Computed values

crystal & space group & system & theory & remark & result & measured \\
\hline
C$_{6}$H$_{4}$ClP$_{3}$ & P$\bar{1}$ & - & r2SCAN+D3(BJ) & - & E$_{f}$ 0.2 eV per atom & - \\
C2H3N & P21/c & at 1.5 GPa & rVV10 & doubtful & hole effective mass (harmonic mean over directions) 3.594 m_e & - \\
In$_{2}$Ga$_{2}$GeO$_{8}$ & C2/m & - & r2SCAN & - & average volume per atom 13 Å3/atom & - \\
Au$_{2}$Pb$_{5}$ & R$\bar{3}$m & external pressure of 0.5 GPa & HISS+SOC & - & calculated band-gap energy 0.0 eV & - \\
Ruddlesden-Popper Ba2ZrO4 & I4/mmm & - & LDA & - & average volume per atom 16 Å3/atom & volume = 17.16 Å³/atom (diffraction) \\
Ta$_{3}$Ru$_{2}$ & R$\bar{3}$m & - & PBEsol & - & near-Fermi-level density of states (DOS, window half-width ≈ 0.2 eV) 0.991 states/eV per atom & - \\
Zr$_{3}$TiC$_{2}$In$_{2}$ & P3m1 & - & PBEsol & - & lowest ω$_{opt}$(Γ) (< 0 if imaginary) 64.92 1/cm & - \\
AuPb & P2$_{1}$/m & - & WC & - & near-Fermi-level density of states (DOS, window half-width ≈ 0.2 eV) 0.411 states/eV per atom; ⟨v$_{F}$⟩ 9.679 10⁵ m/s & - \\
CaScAu & P$\bar{6}$2m & - & PET-OMat-S (machine-learned potential) & doubtful: it relaxed to a cell whose proportions differ from the given one's by over 8% & average volume per atom 25 Å3/atom & - \\
CeCu2BiO2Se2 & P4mm & - & PBEsol & - & near-Fermi-level density of states (DOS, window half-width ≈ 0.2 eV) 1.174 states/eV per atom; spin polarization near the Fermi level 93.52 %; maximum atom-resolved spin moment 0.741 μ_B & - \\
ordered NiGe$_{0.5}$Si$_{0.5}$ & Pmc2$_{1}$ & - & PBEsol & - & E$_{f}$ -0.5 eV per atom & - \\
Cr$_{4}$Mo$_{3}$ & C2/m & under biaxial strain of +1.5% in the (001) plane & r2SCAN & - & average volume per atom 14 Å3/atom & - \\
α-bismuth oxide & P2$_{1}$/c & +1% [100] uniaxial strain & PBEsol & - & hole effective mass (harmonic mean over directions) 1.237 m_e; ΔE vs. the undeformed cell 0.273 meV atom⁻¹; applied uniaxial stress (σ > 0 for tension) 0.590 GPa & - \\
In2GaPBi2 & I-4m2 & - & PBEsol & - & average volume per atom 31 Å3/atom & - \\
IrCo2Ni2 & C2/m & - & LDA & doubtful: it includes the strain energy of another functional's geometry & E$_{f}$ 0.1 eV per atom & - \\
CrCo$_{4}$Ga$_{3}$ & P4/mmm & external pressure of 16 GPa & TASK & - & calculated band-gap energy 0.0 eV & - \\